ordered In0.5Al1.5O3 in R32, R3 chemical order, 38% hetero-pairs; DFT-PBEsol; effective mass of electrons: 0.35 m0
bcc Cr; rev-vdW-DF2 (remark: doubtful); mean atomic volume: 11 Å3/atom [experiment: volume = 11.99 Å³/atom (diffraction)]
IrAl3 in R-3m, -2.4% uniaxial strain along [1-100], other dimensions held; DFT-PBEsol; DOS within ~0.2 eV of EF: 0.378 states/eV per atom; strain energy: 6.290 meV/atom; uniaxial stress σ (positive in tension): -5.764 GPa
InGaAlAs3 in P3m1; PET-MAD-S 1.6+D3(BJ) (machine-learned potential) (remark: without LO-TO splitting); highest Γ-point phonon frequency: 370 1/cm
ordered In0.2Ga0.6Al0.2Sb in Imm2; DFT-r2SCAN (remark: doubtful: the gap is so narrow that the bands may be inverted); effective mass of electrons: 0.02 m0
GaN, 2D sheet; DFT-r2SCAN; electron affinity χ: 2.8 eV
PtNi5 in P2/m, +2.25% strain along [010], no Poisson relaxation; optB88-vdW; net magnetic moment μ: 0.6 Bohr magnetons per atom
In3ScO6 in R3, (0001) plane strained biaxially by -3%; DFT-PBE; average in-plane stress (tensile positive): -9.462 GPa
La2ScAlO6 in P4/mmm, P = 4 GPa; DFT-PBE; effective mass of electrons: 0.61 m0
ZrNI in R-3m, (0001) plane strained biaxially by -1%; MACE-MPA-0+D3(BJ) (machine-learned potential); strain energy: 2.939 meV/atom; average in-plane stress (tensile positive): -2.307 GPa
IrPtSi2 in Pmn2_1; DFT-PBEsol; formation enthalpy: -0.8 eV/atom
Ge3Sn in P-4m2; PET-OMAD-S (machine-learned potential); formation enthalpy: 0.0 eV/atom
CsO in Immm, uniaxial strain ∥ [001]: +1%; PET-OMat-S (machine-learned potential); mean atomic volume: 28 Å3/atom [experiment: unstrained CsO (Immm): volume = 26.11 Å³/atom (diffraction)]
CuAu-I-type GaSb0.5As0.5, (100) plane strained biaxially by +0.75%; DFT-r2SCAN; lattice constant c: 5.947 Å; theoretical density: 5.364 g/cm^3; avg. NN distance rNN: 2.536 Å; smallest first-neighbour distance of arsenic: 2.504 Å; maximum distance from As to its first-shell neighbors: 2.514 Å; perpendicular strain ε⊥ along the (100) normal: -0.370 %
SrCaCu2O4 in P4/mmm, +0.5% biaxial strain in the (001) plane; DFT-PBE; mean atomic volume: 13 Å3/atom
Ti4NbN5 in C2/m, -1% uniaxial strain along [100]; GFN1-xTB (tight binding); strain energy: 0.805 meV/atom; uniaxial stress σ (positive in tension): -3.025 GPa
Ca2OsH6 in Fm-3m; MACE-MPA-0 (machine-learned potential); longitudinal wave velocity of the polycrystalline aggregate: 4.907 km/s; transverse acoustic velocity vT in polycrystalline form: 2.930 km/s; elastic-constant Debye temperature TD: 439.0 K
CePdSn in F-43m; r2SCAN+rVV10; mean atomic volume: 25 Å3/atom [experiment: CePdSn (Pnma): volume = 23.61 Å³/atom (diffraction)]
Ta2W3 in Fmmm, +2% uniaxial strain along [100]; DFT-r2SCAN; DOS within ~0.2 eV of EF: 0.571 states/eV per atom
B2 NiAl; SCAN; DOS within ~0.2 eV of EF: 0.392 states/eV per atom; average Fermi velocity: 7.658 10⁵ m/s
Sc2BiAlO6 in R3; MACE-MPA-0 (machine-learned potential) (remark: without LO-TO splitting); highest Γ-point phonon frequency: 623 1/cm
AlSc2N3 in Immm; DFT-PBE; mean atomic volume: 11 Å3/atom
Ta2O5 in Cmmm, (010) plane strained biaxially by -1.5%; DFT-PBEsol; orientationally averaged effective hole mass (harmonic average): 2.027 m0; strain energy: 10.56 meV/atom; average in-plane stress (tensile positive): -8.439 GPa
BeSe in P6_3/mmc; DFT-PBEsol; computed electronic band gap: 0.4 eV [experiment: BeSe (F-43m): band gap = 4.2 eV]
LiNiRhO4 in Imma; PBE+U; a-axis length: 5.867 Å; cell parameter along the b axis: 6.047 Å; lattice constant c: 8.517 Å
InP in P6_3/mmc; RPBE; mean atomic volume: 22 Å3/atom [experiment: InP (F-43m): volume = 25.27 Å³/atom (diffraction)]
Pd2Fe3 in I4/mmm; EAM (force field); G_Hill: 47.82 GPa; Young's modulus E in the Hill approximation: 131.3 GPa; elastic stiffness coefficient c11: 210.4 GPa; elastic stiffness coefficient c12: 153.7 GPa; elastic stiffness coefficient c13: 164.9 GPa; elastic stiffness coefficient c33: 175.2 GPa
VAlO3 in R-3; DFT-r2SCAN; largest atomic spin magnetic moment: 1.760 μ_B
AgTlSe2 in R-3m; PET-OMat-S (machine-learned potential); formation enthalpy: -0.1 eV/atom
PNbS4 in I-4; MACE-MPA-0 (machine-learned potential); mean atomic volume: 27 Å3/atom
ZrSi in Cmmm, relaxed from Cmmm; PW91; DOS within ~0.4 eV of EF: 0.533 states/eV per atom
WSiC2 in P3m1, P3m1 chemical order, 38% hetero-pairs; TPSS (remark: doubtful: it includes the strain energy of another functional's geometry); formation enthalpy: 0.2 eV/atom